Task: estimate the DFT-PBEsol result for monoclinic Pb$_{3}$SSe$_{2}$ in P2$_{1}$/m, monoclinic (remark: doubtful: the gap is so narrow that the bands may be crossed or inverted).
Answer: theoretical smallest direct gap 0.116 eV

Q: What does BEEF-vdW give for trigonal ordered AlP$_{0.5}$As$_{0.25}$Sb$_{0.25}$ in P3m1, trigonal?
A: The theoretical smallest direct gap is 0.619 eV.

Task: estimate the hybrid DFT (HSE06) result for trigonal Rb$_{2}$Sb$_{2}$Al$_{2}$O$_{7}$ in P$\bar{3}$m1, trigonal.
Answer: theoretical smallest direct gap 4.805 eV

Task: estimate the HSE06+D3 result for a sheet of BiSeI in P21/m (3 layers).
Answer: theoretical smallest direct gap 2.324 eV and hole mass (harmonic mean over directions) 1.492 m_e
Experiment gives BiSeI (Pnma) a smallest direct gap of 1.39 eV (film, room-temperature photoluminescence peak).

Task: estimate the HSE12s result for orthorhombic CsPbI$_{3}$ in Cmcm, orthorhombic.
Answer: theoretical smallest direct gap 3.113 eV

Q: What does hybrid DFT (HSE06) give for the (100) face of stannite Cu$_{2}$CdSiTe$_{4}$ (12.2 Å slab)?
A: The theoretical smallest direct gap is 1.183 eV.

Q: What does r²SCAN+rVV10+SOC give for monoclinic Pb$_{4}$SnS$_{2}$Se$_{3}$ in Cm, monoclinic (remark: doubtful: the gap is so narrow that the bands may be crossed or inverted)?
A: The theoretical smallest direct gap is 0.028 eV.

Task: estimate the HISS result for a sheet of rhombohedral Pt$_{3}$NiO$_{8}$ in R$\bar{3}$m, rhombohedral (2-layer-thick film).
Answer: theoretical smallest direct gap 2.646 eV and hole mass (harmonic mean over directions) 2.684 m_e

Q: What does DFT (LDA) give for the (110) face of chalcopyrite CuGaSe$_{2}$ in I$\bar{4}$2d, tetragonal (5.9 Å slab)?
A: The theoretical smallest direct gap is 1.034 eV.
When bulk CuGaSe2 (chalcopyrite, I-42d) is measured, the band gap is 1.63 eV (298 K, one of two listed values).

Task: estimate the hybrid DFT (HSE06) result for a (110) film of Rb2TeO2F4 (about 10 Å thick ({10-10} on the underlying hexagonal axes)).
Answer: theoretical smallest direct gap 5.024 eV

Q: What does DFT (LDA) give for monoclinic K$_{2}$ZrF$_{6}$ in C2/c, monoclinic?
A: The theoretical smallest direct gap is 5.753 eV.

Q: What does HISS give for tetragonal HfFe$_{4}$Ge$_{6}$ in I$\bar{4}$2m, tetragonal?
A: The theoretical smallest direct gap is 1.080 eV and the hole mass (harmonic mean over directions) is 0.949 m_e.

Task: estimate the hybrid DFT (HSE06) result for the (100) face of tetragonal TiS in I4$_{1}$md, tetragonal (11.2 Å slab).
Answer: theoretical smallest direct gap 0.353 eV

Q: What does DFT (r2SCAN) give for the (11-20) surface of MgCN2 in P63/mmc (4.9 Å film)?
A: The theoretical smallest direct gap is 3.340 eV.

Q: What does vdW-DF2 give for the (11$\bar{2}$0) face of rhombohedral LiLuTe$_{2}$ in R$\bar{3}$m, rhombohedral (10.5 Å slab)?
A: The theoretical smallest direct gap is 0.971 eV.

Task: estimate the hybrid DFT (HSE06) result for the (11$\bar{2}$0) face of rhombohedral ZnSe in R3m, rhombohedral (10.0 Å slab).
Answer: theoretical smallest direct gap 2.893 eV
When bulk ZnSe (zincblende, F-43m) is measured, the band gap is 2.7 eV (298 K).

Task: estimate the hybrid DFT (HSE06) result for the (11$\bar{2}$0) face of rhombohedral ordered AlAs$_{0.6}$Sb$_{0.4}$ in R3m, rhombohedral (6.2 Å slab).
Answer: theoretical smallest direct gap 0.714 eV

Task: estimate the DFT-PBEsol result for the (10$\bar{1}$0) face of rhombohedral KN$_{3}$ in R$\bar{3}$m, rhombohedral (10.7 Å slab).
Answer: theoretical smallest direct gap 1.990 eV

Task: estimate the hybrid DFT (HSE06) result for the (11-20) surface of TiMo2SiC4 in P3m1 (8.3 Å film).
Answer: theoretical smallest direct gap 0.390 eV

Q: What does HISS give for orthorhombic Pb$_{4}$CdS$_{5}$ in Immm, orthorhombic?
A: The theoretical smallest direct gap is 1.439 eV and the hole mass (harmonic mean over directions) is 0.290 m_e.

Task: estimate the hybrid DFT (HSE06) result for the (010) face of monoclinic ordered In$_{0.2}$Al$_{0.8}$As$_{0.4}$Sb$_{0.6}$ in Cm, monoclinic (6.4 Å slab).
Answer: theoretical smallest direct gap 1.017 eV

Task: estimate the DFT (r2SCAN) result for tetragonal ordered In$_{0.4}$Ga$_{0.6}$P in I$\bar{4}$m2, tetragonal.
Answer: theoretical smallest direct gap 1.556 eV
As measured, In0.4Ga0.6P (alloy, F-43m) has an optical gap of 1.85 eV (approximate, 3.5-4 nm film made by ion implantation on GaP(111), optical absorption).

Task: estimate the r²SCAN+SOC result for monoclinic ZnSnPSb in Cc, monoclinic.
Answer: theoretical smallest direct gap 0.485 eV

Q: What does vdW-DF-C09 give for the (11$\bar{2}$0) face of rhombohedral HfAuN in R$\bar{3}$m, rhombohedral (10.5 Å slab) (remark: doubtful: the gap is so narrow that the bands may be crossed or inverted)?
A: The theoretical smallest direct gap is 0.109 eV.